Simulation summary

We ran revPBE, under hydrostatic pressure on chalcopyrite ZnGeP2 (I-42d) and found that its bulk modulus B0 is 70 GPa. When it is measured, the bulk modulus is 79 GPa (energy-dispersive x-ray diffraction in a diamond anvil cell).